Simulation summary

| formula | space group | system | experimental value | theory | volume [Å³/atom] |
|---|---|---|---|---|---|
| TiOsFeAl | F-43m | - | - | DFT-r2SCAN | 13.4 |
| ReFeCoGe | F-43m, No. 216 | - | - | WC | 12.4 |
| YAl3O6 | R-3, No. 148 | - | - | HSE12s | 10.3 |
| In4AlPAs4 | Cm | - | - | DFT-PBEsol | 26.4 |
| CoPd3 | I4/mmm, No. 139 | - | - | DFT-r2SCAN | 14.2 |
| Bi | Pnma, No. 62 | - | Bi (R-3m): volume = 35.38 Å³/atom (diffraction) | DFT-PBEsol | 33.2 |
| SnSTe | R-3m, No. 166 | - | - | rVV10 | 27.7 |
| InGaMgO4 | R3m, No. 160 | (0001)-plane biaxial strain: +1.6% | - | DFT-r2SCAN | 11.9 |